Simulation summary

crystal & space group & system & theory & remark & result & measured \\
\hline
quartz (SiO2) & P3221 & at 3 GPa & PBEsol & - & lowest zone-centre optic mode frequency (negative when imaginary) 134.7 cm-1; mean clamped-ion dielectric constant 2.592; long-wavelength index of refraction (isotropic average) 1.610; signed birefringence (nε − nω) 0.012 & SiO2 (quartz, P3121) at ambient pressure: refractive index = 1.544 (at 589 nm, birefringent), size of the birefringence = 0.009 (approximate value); SiO2 (α-quartz, P3121) at ambient pressure: electronic permittivity = 2.4 \\
hexagonal cobalt tin germanide Co4SnGe & P-6m2 & - & PBEsol & - & electronic density of states near the Fermi level (within about 0.2 eV) 1.555 states/eV per atom; spin polarization near EF -45.86 %; maximum local spin moment 0.728 μ_B & - \\
HgSiNP & P3m1 & -0.75% uniaxial strain along [11-20] & PBE & without LO-TO splitting & maximum zone-center phonon frequency (no LO-TO splitting) 915 cm-1 & - \\
rhombohedral tin silicide SnSi3 & R3m & - & GW (G0W0 from PBE) & - & calculated band gap 0.65 eV & - \\
orthorhombic TaAl3 intermetallic & Cmmm & - & LAK & - & calculated band gap 0.00 eV & TaAl3 (I4/mmm): band gap = 0 eV (metallic, no gap) \\
trigonal CoAgCu intermetallic & P3m1 & - & PBEsol & - & formation energy per atom 0.29 eV atom⁻¹ & - \\
rhombohedral bismuth indium gallium sulfide BiIn2GaS6 & R3 & - & PBE & - & hole effective mass (harmonic mean over directions) 0.744 m₀ & - \\
rhombohedral Mn3PdFe3 intermetallic & R3 & - & PBEsol & doubtful & ρ 9.629 g/cm³; avg. NN distance rNN 2.354 angstrom; cell length a 6.541 angstrom; cell length c 6.127 angstrom; average of the 12 shortest interatomic distances from the Mn site 2.476 angstrom & - \\
HfSnS2Se2 & - & nanosheet & PBEsol & - & avg. NN distance rNN 2.598 angstrom; thickness t measured between outermost atomic centres 3.228 angstrom; cell length a 3.663 angstrom; cell length b 6.512 angstrom; average of the 6 shortest interatomic distances from the Hf site 2.595 angstrom & - \\
B4 MgO & - & - & r2SCAN+D3(BJ) & - & energy relative to the rock-salt phase 145.6 meV atom⁻¹ & - \\
rhombohedral Co4GeSi3 & R3 & -2% biaxial strain parallel to (10-10) & GFN1-xTB (tight binding) & - & volume per atom 11.4 Å^3/atom & - \\
Li2LuCl5 & I4/m & - & SevenNet-l3i5 (machine-learned potential) & - & formation energy per atom -2.01 eV atom⁻¹ & - \\
hexagonal cadmium zinc telluride CdZn2Te3 & P63mc & - & MACE-MPA-0 (machine-learned potential) & - & volume per atom 32.1 Å^3/atom & - \\
hexagonal tantalum lead sulfide TaPbS2 & P63/mmc & - & r²SCAN & - & volume per atom 22.0 Å^3/atom & - \\
cubic HfO2 & Fm-3m & - & GW (G0W0 from PBE) & - & calculated lowest direct band-gap energy E_dir 5.286 eV & HfO2 (phase not stated): smallest direct gap = 5.9 eV \\
trigonal magnesium zinc oxide MgZn2O3 & P3m1 & - & MACE-MPA-0 (machine-learned potential) & - & bulk modulus B 125 GPa & - \\
CsSb2Se6 & Fd-3m & at 3 GPa & PBE & - & volume per atom 32.0 Å^3/atom & - \\
rhombohedral scandium gallium aluminum oxide ScGa2AlO6 & R3 & uniaxial strain ε = -1.2% along [0001] & GLLB-SC & - & me* 0.42 m₀ & - \\
rhombohedral lithium magnesium manganese oxide LiMg2Mn3O8 & R3m & (0001) in-plane biaxial strain of -3.6%, no out-of-plane cell relaxation & PBEsol & doubtful: the average over energy may be far from the value at the Fermi level itself, and can even change the other way & spin polarization near EF -98.37 % & - \\
orthorhombic AuIn4 intermetallic & Ccce & -2% biaxial strain parallel to (010) & PBEsol & - & volume per atom 23.7 Å^3/atom & - \\
monoclinic Cu2In2Se3S & C2 & uniaxial strain ε = +0.8% along [010] & SevenNet-l3i5+D3(BJ) (machine-learned potential) & - & volume per atom 23.5 Å^3/atom & - \\
CsCl-type TiRu & - & uniaxial strain ε = -1.2% along [110] & r²SCAN & - & electronic density of states near the Fermi level (within about 0.2 eV) 0.223 states/eV per atom; average Fermi velocity 7.498 10⁵ m/s; strain energy per atom 1.988 meV atom⁻¹; tension-positive uniaxial stress -3.264 GPa & - \\
Na2LiS3 & Amm2 & at 4.5 GPa & PBE & - & calculated lowest direct band-gap energy E_dir 1.623 eV & - \\
orthorhombic GeSi11 & Pmm2 & uniaxial strain ε = +1% along [010] & Tersoff (force field) & - & strain energy per atom 0.883 meV atom⁻¹; tension-positive uniaxial stress 1.401 GPa & - \\
Sr2Y2CP2 & P-6m2 & - & PBEsol & - & cell length a 4.132 angstrom; cell length c 12.41 angstrom; ρ 3.865 g/cm³; avg. NN distance rNN 2.724 angstrom; minimum first-shell coordination distance d_min of Y 2.385 angstrom; longest Y–neighbour distance in the first coordination sphere 2.900 angstrom & - \\
rhombohedral aluminum sulfide Al2S3 & R-3c & - & HSE06 & - & calculated lowest direct band-gap energy E_dir 3.672 eV & Al2S3 (α, P61): band gap = 4.1 eV (300 K) \\
orthorhombic TiSi2C3 & Cmc21 & - & PBEsol & without LO-TO splitting & maximum zone-center phonon frequency (no LO-TO splitting) 822 cm-1 & - \\
tetragonal copper oxide CuO & P42/mmc & applied [110]–[001] shear of +3% & PBEsol & - & lowest zone-centre optic mode frequency (negative when imaginary) 171.4 cm-1 & - \\
B3 AlP & - & uniaxial strain ∥ [001]: +3%, transverse dimensions constant & HSE06@PBE & - & calculated lowest direct band-gap energy E_dir 3.824 eV & unstrained AlP (F-43m): smallest direct gap = 3.62 eV (experimental value from Madelung's handbook) \\
monoclinic In2Ga4PAs5 & Pm & +2.4% biaxial strain parallel to (001) & LAK & - & calculated band gap 0.48 eV & - \\
pyrochlore Lu2Ti2O7 & - & - & HSE06 & - & calculated lowest direct band-gap energy E_dir 4.287 eV & - \\
eta-Fe2C & - & +3% biaxial strain parallel to (100) & PBEsol & - & cell length a 4.124 angstrom; cell length b 4.781 angstrom; cell length c 2.888 angstrom; ρ 7.216 g/cm³; avg. NN distance rNN 1.926 angstrom; minimum first-shell coordination distance d_min of C 1.926 angstrom & Fe2C (Pnnm): a = 4.318 Å (nanostructure, quoted experiment, on the paper's own axes); unstrained Fe2C (phase not stated): density = 7.185 g/cm³ (X-ray) \\